Within HSE, Mo2TiSe3Te3 (space group Cm) is found to have a theoretical band gap of 0.00 eV.
Al substituting for Ga (5-fold site) in Ba2Zn4Ga3Ge (space group C222) (1 in 9) was studied in HSE, where its density of states within about 0.4 eV of the Fermi level equals 0.377 states/eV per atom.
GaNbO₄(010) (space group Pnc2, #30) (d_slab = 9.3 Å) was studied in LAK (remark: doubtful: it includes the strain energy of another functional's geometry), where its surface energy equals 1.41 J/m2.
CaNiSi₂ (space group Cmcm, #63) was studied in mBEEF (remark: doubtful: it includes the strain energy of another functional's geometry), where its energy of formation equals -0.53 eV/atom.
Within HSEsol, Au₃Al₂(100) (space group Pnma, #62) (d_slab = 6.0 Å) is found to have a work function of 4.48 eV.
Within HSE06+D3(BJ), Cd incorporated on the In sublattice (Cd_In) in InSiTe₃ (space group P3̄1m, #162) (substituted fraction x = 1/6) (remark: doubtful: it includes the strain energy of another functional's geometry) is found to have a substitution energy of 0.77 eV.
Within HSE12s, the (100) surface of ScFeSi (space group P4/nmm) (9.7 Å film) (remark: doubtful: it includes the strain energy of another functional's geometry) is found to have a surface energy of 0.33 J/m2.
A (100) surface slab of Pt₄NiCu₅ (~13 Å thick, indexed on the ordered crystal's axes) was studied in GGA-PBEsol, where its theoretical band gap equals 0.00 eV.
Within PET-OMat-S (machine-learned potential), Fe₄PdNi₇ (space group P1̄, #2) (remark: without LO-TO splitting) is found to have a top optical phonon of 280 cm-1.
BaCu₂HfSe₄ (space group I222, #23) was studied in HISS, where its mean electron mass equals 0.53 m_e.
Y₃LuCu₄C₄ (space group I4̄2m, #121) was studied in GGA-PBEsol, where its energy of formation equals -0.19 eV/atom.
SrMg₂O₃(010) (space group Immm, #71) (d_slab = 4.1 Å) was studied in HSE, where its mean distance to the nearest neighbour equals 2.058 Å, its distance between the film's outermost nuclei equals 2.251 Å and its shortest distance between two atoms equals 1.968 Å.
Within r²SCAN, a neutral Sc vacancy (next to 3 S) in Sc8PTe3S3 (space group R-3m) (30-atom cell) is found to have a density of states within about 0.4 eV of the Fermi level of 0.501 states/eV per atom.
The (010) surface of SrSiO3 (space group Pna21) (22.5 Å film) was studied in rigid-ion Morse (force field), where its surface energy equals 0.53 J/m2.
YBiO₃ (space group C2/c, #15) was studied in DD-r2SCANH, where its theoretical widest gap near the Fermi level equals 5.230 eV and its theoretical gap between filled and empty levels equals 5.230 eV. In experiments on YBiO3 (defective fluorite-type cubic, Fm-3m), the smallest direct gap is 3.6 eV (film, spectroscopic ellipsometry and optical transmission).
Within r²SCAN, Cd incorporated on the Au sublattice (Cd_Au) in AuAg₂Sn (space group I4̄m2, #119) (substituted fraction x = 1/8) (remark: doubtful) is found to have a substitution energy of 0.51 eV.
Co₂Ni₃(0001) (space group R3̄m, #166) (d_slab = 10.0 Å) was studied in r2SCAN+rVV10, where its net moment equals 1.18 μB/atom.
Within r²SCAN, Cd incorporated on the Mg sublattice (Cd_Mg) in Mg₂Sc₂Ir₄B (space group I4/mmm, #139) (substituted fraction x = 1/8) is found to have a substitution energy of 0.92 eV.
Within HSE, the (111) surface of Mg8SiSn3 (space group Pm-3m) (7.7 Å film) is found to have an electron affinity of 2.83 eV.
TaTiRu4Rh2Al4 (space group I4mm) was studied in DFT-LDA, where its density of states within about 0.4 eV of the Fermi level equals 0.352 states/eV per atom.
Sc₈Ir₄ZnIn (space group C2/m, #12) was studied in PET-OMat-S (machine-learned potential), where its bulk modulus equals 106 GPa.
The (0001) surface of Ag5Al2 (space group R-3m) (15.8 Å film) was studied in EAM (force field), where its surface energy equals 0.88 J/m2.
Within HSE, W₄O₆I₅Br₃ (space group P1, #1) is found to have a theoretical band gap of 0.00 eV.
CdHg6Te7 (space group R3m) was studied in DFT-LDA, where its theoretical gap between filled and empty levels equals 0.000 eV.